Calculated properties

Crystal; Space group; Case; Method; Remark; Mean atomic volume [Å3/atom]; observed
β-beryllia; -; (001) plane strained biaxially by +0.5%; Tersoff (force field); -; 8; unstrained BeO (P42/mnm): volume 6.97 Å³/atom (diffraction)
Ga2CS; I-42d, tetragonal; -; DFT-r2SCAN; doubtful; 16; -